{"formula": "BiSbTe3", "case": "nanosheet", "xc": "DFT-LDA", "lattice parameter a [Å]": 4.260, "b [Å]": 7.400, "average nearest-neighbor distance [Å]": 3.008, "vertical height h between the lowest and highest atoms [Å]": 7.438}
{"formula": "CeRhIn5", "sg": "P4/mmm", "case": "-1.2% biaxial strain in the (001) plane", "xc": "DFT (PBE)", "lattice parameter a [Å]": 4.656, "c-axis lattice parameter [Å]": 7.647, "calculated density [g/cm³]": 8.185, "average nearest-neighbor distance [Å]": 2.919, "distance from indium to the closest atom in its first coordination shell [Å]": 2.772, "maximum first-shell In–neighbour separation r_max [Å]": 3.292, "expt.": "unstrained CeRhIn5 (P4/mmm): a = 4.656, c = 7.542 Å (single crystal, single-crystal diffraction)"}
{"formula": "PbSiCSn", "sg": "Cm", "case": "at 1 GPa", "xc": "DFT (PBEsol)", "remark": "doubtful: the cells may differ in a second way, such as a distortion that only some of them made, so their differences needn't come from the stated change", "lattice parameter a [Å]": 26.68, "c-axis lattice parameter [Å]": 5.720, "calculated density [g/cm³]": 7.581, "volumetric strain [%]": -3.150}
{"formula": "boron orthophosphate", "sg": "P1, #1", "case": "(001) plane strained biaxially by -1%", "xc": "DFT (PBEsol)", "lattice parameter a [Å]": 4.415, "b [Å]": 4.479, "c-axis lattice parameter [Å]": 10.23, "calculated density [g/cm³]": 2.961, "average nearest-neighbor distance [Å]": 1.461, "distance from oxygen to the closest atom in its first coordination shell [Å]": 1.339, "expt.": "unstrained BPO4 (I-4): density = 2.81 g/cm³"}
{"formula": "Al10Ni2Sc", "sg": "Cmcm, #63", "xc": "DFT (PBE)", "lattice parameter a [Å]": 8.908, "b [Å]": 9.982, "c-axis lattice parameter [Å]": 9.077}
{"formula": "WMoSeSTe2", "sg": "P3m1", "case": "+3% biaxial strain in the (0001) plane", "xc": "rev-vdW-DF2", "lattice parameter a [Å]": 3.484, "c-axis lattice parameter [Å]": 26.26, "calculated density [g/cm³]": 7.775, "average nearest-neighbor distance [Å]": 2.594, "distance from molybdenum to the closest atom in its first coordination shell [Å]": 2.468, "maximum first-shell Mo–neighbour separation r_max [Å]": 2.742}
{"formula": "GeSc2Se2Te2", "sg": "Imm2, #44", "case": "2 GPa", "xc": "DFT (PBE)", "lattice parameter a [Å]": 5.587, "b [Å]": 5.745, "c-axis lattice parameter [Å]": 11.21, "calculated density [g/cm³]": 5.316, "average nearest-neighbor distance [Å]": 2.699, "distance from germanium to the closest atom in its first coordination shell [Å]": 2.616}
{"formula": "ordered Hf0.5Ti1.5N", "sg": "Pmn21, #31", "xc": "DFT (r2SCAN)", "lattice parameter a [Å]": 3.084, "b [Å]": 10.07, "c-axis lattice parameter [Å]": 5.048, "calculated density [g/cm³]": 7.415, "average nearest-neighbor distance [Å]": 2.103, "distance from titanium to the closest atom in its first coordination shell [Å]": 2.078}
{"formula": "IrMgP2", "sg": "R3m, #160", "case": "2 GPa", "xc": "DFT (PBE)", "lattice parameter a [Å]": 3.845, "c-axis lattice parameter [Å]": 19.25, "calculated density [g/cm³]": 5.629, "average nearest-neighbor distance [Å]": 2.312, "distance from magnesium to the closest atom in its first coordination shell [Å]": 2.485, "maximum first-shell Mg–neighbour separation r_max [Å]": 2.576}
{"formula": "FeMn2O3", "sg": "P2/m, #10", "case": "(001) plane strained biaxially by -2.25%", "xc": "DFT (PBE)", "lattice parameter a [Å]": 5.252, "b [Å]": 3.035, "c-axis lattice parameter [Å]": 7.747, "calculated density [g/cm³]": 5.747, "average nearest-neighbor distance [Å]": 2.160, "distance from manganese to the closest atom in its first coordination shell [Å]": 2.136}
{"formula": "Sn7Ni2Nd3", "sg": "Cmmm, #65", "xc": "DFT (PBE)", "lattice parameter a [Å]": 4.623, "b [Å]": 27.58, "c-axis lattice parameter [Å]": 4.586}
{"formula": "ordered Ga0.5In0.5P0.5Sb0.5", "sg": "R3m, #160", "xc": "DFT (PBEsol)", "lattice parameter a [Å]": 4.239, "c-axis lattice parameter [Å]": 20.74, "calculated density [g/cm³]": 5.206, "average nearest-neighbor distance [Å]": 2.476, "distance from antimony to the closest atom in its first coordination shell [Å]": 2.617, "maximum first-shell Sb–neighbour separation r_max [Å]": 2.819}
{"formula": "Hf2P3I3", "sg": "Pm", "xc": "PBE+D3(BJ)", "lattice parameter a [Å]": 5.791, "b [Å]": 3.794, "c-axis lattice parameter [Å]": 9.130, "calculated density [g/cm³]": 6.927, "average nearest-neighbor distance [Å]": 2.622, "conventional unit cell angle β [degrees]": 97.04}
{"formula": "nickel hexathiohypodiphosphate", "sg": "C2/m, #12", "case": "+2.4% [010] uniaxial strain", "xc": "PBE+D3(BJ)", "remark": "not the ground state", "lattice parameter a [Å]": 5.725, "b [Å]": 10.21, "c-axis lattice parameter [Å]": 6.413, "calculated density [g/cm³]": 3.444, "average nearest-neighbor distance [Å]": 2.123, "distance from sulfur to the closest atom in its first coordination shell [Å]": 2.049, "expt.": "NiPS3 (C2/m): a = 5.808, b = 10.095, c = 6.63 Å (powder X-ray diffraction, on the paper's own axes)"}
{"formula": "TaCr5N6", "sg": "P-6m2", "xc": "DFT (PBE)", "lattice parameter a [Å]": 2.746, "c-axis lattice parameter [Å]": 15.85, "calculated density [g/cm³]": 8.423, "average nearest-neighbor distance [Å]": 2.050, "distance from tantalum to the closest atom in its first coordination shell [Å]": 2.184, "maximum first-shell Ta–neighbour separation r_max [Å]": 2.184}
{"formula": "iron orthovanadate", "sg": "Cmmm, #65", "xc": "DFT (PBEsol)", "lattice parameter a [Å]": 6.270, "b [Å]": 6.306, "c-axis lattice parameter [Å]": 2.758, "calculated density [g/cm³]": 5.202, "average nearest-neighbor distance [Å]": 1.867, "expt.": "FeVO4 (P-1): density = 3.6 g/cm³"}
{"formula": "AlCo2CuO4", "sg": "C2/m, #12", "case": "3 GPa", "xc": "DFT (PBE)", "lattice parameter a [Å]": 11.64, "b [Å]": 2.861, "c-axis lattice parameter [Å]": 4.936, "calculated density [g/cm³]": 5.556, "average nearest-neighbor distance [Å]": 1.895, "distance from copper to the closest atom in its first coordination shell [Å]": 1.906}
{"formula": "Nb2ZrPb3O9", "sg": "Cmmm, #65", "case": "(001) plane strained biaxially by +1.6%", "xc": "DFT (r2SCAN)", "lattice parameter a [Å]": 5.900, "b [Å]": 17.58, "c-axis lattice parameter [Å]": 4.052, "calculated density [g/cm³]": 8.239, "average nearest-neighbor distance [Å]": 2.210, "distance from zirconium to the closest atom in its first coordination shell [Å]": 2.026}
{"formula": "Hf4TiSnS12", "case": "sheet", "xc": "DFT (PBEsol)", "lattice parameter a [Å]": 7.162, "b [Å]": 9.427, "average nearest-neighbor distance [Å]": 2.492, "vertical height h between the lowest and highest atoms [Å]": 2.952}
{"formula": "cubic perovskite yttrium monoaluminate", "sg": "Pm-3m, #221", "xc": "DFT (PBE)", "lattice parameter a [Å]": 3.718, "calculated density [g/cm³]": 5.294, "average nearest-neighbor distance [Å]": 2.013, "expt.": "YAlO3 (Pnma): density = 5.37 g/cm³ (298 K, Ce-activated)"}
{"formula": "NaInO", "sg": "P4/mmm, #123", "xc": "DFT (PBEsol)", "lattice parameter a [Å]": 3.346, "c-axis lattice parameter [Å]": 4.445, "calculated density [g/cm³]": 5.131, "average nearest-neighbor distance [Å]": 2.270, "distance from sodium to the closest atom in its first coordination shell [Å]": 2.366, "maximum first-shell Na–neighbour separation r_max [Å]": 2.366}
{"formula": "ordered In0.5Ga0.5Te", "sg": "I222, #23", "case": "(010) plane strained biaxially by -1%", "xc": "DFT (PBE)", "lattice parameter a [Å]": 6.936, "b [Å]": 8.465, "c-axis lattice parameter [Å]": 8.405, "calculated density [g/cm³]": 5.919, "average nearest-neighbor distance [Å]": 2.905, "distance from gallium to the closest atom in its first coordination shell [Å]": 2.692}
{"formula": "Al2NiRh", "sg": "P4/mmm, #123", "case": "1.5 GPa", "xc": "DFT (PBE)", "lattice parameter a [Å]": 2.953, "c-axis lattice parameter [Å]": 5.849, "calculated density [g/cm³]": 7.019, "average nearest-neighbor distance [Å]": 2.532, "distance from nickel to the closest atom in its first coordination shell [Å]": 2.514, "maximum first-shell Ni–neighbour separation r_max [Å]": 2.514}
{"formula": "spinel CdCr2Se4", "sg": "Fd-3m", "case": "+1% uniaxial strain along [111]", "xc": "DFT (PBE)", "lattice parameter a [Å]": 10.88, "calculated density [g/cm³]": 5.487, "average nearest-neighbor distance [Å]": 2.573, "distance from selenium to the closest atom in its first coordination shell [Å]": 2.557, "maximum first-shell Se–neighbour separation r_max [Å]": 2.658, "average transverse strain [%]": -0.284, "expt.": "unstrained CdCr2Se4 (spinel, Fd-3m): a = 10.745 Å, density = 5.68 g/cm³"}
{"formula": "NaLiMn3O6", "sg": "C2", "xc": "DFT (PBEsol)", "lattice parameter a [Å]": 5.306, "b [Å]": 8.424, "c-axis lattice parameter [Å]": 5.493, "calculated density [g/cm³]": 4.197, "average nearest-neighbor distance [Å]": 1.954, "conventional unit cell angle β [degrees]": 110.5}
{"formula": "ordered Sn1.5Ge1.5As4", "sg": "R-3m, #166", "xc": "DFT (r2SCAN)", "lattice parameter a [Å]": 7.953, "c-axis lattice parameter [Å]": 18.82, "calculated density [g/cm³]": 5.669, "average nearest-neighbor distance [Å]": 2.569, "distance from germanium to the closest atom in its first coordination shell [Å]": 2.478, "maximum first-shell Ge–neighbour separation r_max [Å]": 2.631}
{"formula": "Cr3VLi4O8", "sg": "C2, #5", "xc": "PBE+U", "lattice parameter a [Å]": 10.32, "b [Å]": 5.914, "c-axis lattice parameter [Å]": 5.132, "conventional unit cell angle β [degrees]": 109.2}
{"formula": "marcasite-type ruthenium diantimonide", "case": "(001) plane strained biaxially by -1.2%", "xc": "DFT (PBE)", "lattice parameter a [Å]": 5.946, "b [Å]": 6.662, "c-axis lattice parameter [Å]": 3.246, "calculated density [g/cm³]": 8.900, "average nearest-neighbor distance [Å]": 2.620, "distance from ruthenium to the closest atom in its first coordination shell [Å]": 2.620, "expt.": "RuSb2 (Pnnm): a = 5.951, b = 6.674, c = 3.179 Å (X-ray diffraction, on the paper's own axes); unstrained RuSb2 (loellingite, Pnnm): density = 9.063 g/cm³ (298 K)"}
{"formula": "Hf2BiNaO6", "sg": "P4/mmm, #123", "xc": "DFT (r2SCAN)", "lattice parameter a [Å]": 4.057, "c-axis lattice parameter [Å]": 8.183, "calculated density [g/cm³]": 8.443, "average nearest-neighbor distance [Å]": 2.191, "distance from hafnium to the closest atom in its first coordination shell [Å]": 2.023, "maximum first-shell Hf–neighbour separation r_max [Å]": 2.069}
{"formula": "Zn2SnGeO6", "sg": "R3", "xc": "DFT (PBE)", "lattice parameter a [Å]": 5.223, "c-axis lattice parameter [Å]": 14.11, "calculated density [g/cm³]": 6.248, "average nearest-neighbor distance [Å]": 1.971}
{"formula": "ordered Hg0.5Zn0.5S", "sg": "P2, #3", "case": "+2.4% [001] uniaxial strain", "xc": "DFT (PBEsol)", "lattice parameter a [Å]": 6.755, "b [Å]": 3.856, "c-axis lattice parameter [Å]": 9.170, "calculated density [g/cm³]": 6.884, "average nearest-neighbor distance [Å]": 2.383, "distance from sulfur to the closest atom in its first coordination shell [Å]": 2.294}
{"formula": "W3TaTi2", "sg": "P3m1, #156", "case": "(0001) plane strained biaxially by -0.8%", "xc": "DFT (r2SCAN)", "lattice parameter a [Å]": 4.473, "c-axis lattice parameter [Å]": 5.634, "calculated density [g/cm³]": 14.09, "average nearest-neighbor distance [Å]": 2.724, "distance from tantalum to the closest atom in its first coordination shell [Å]": 2.715, "maximum first-shell Ta–neighbour separation r_max [Å]": 3.267}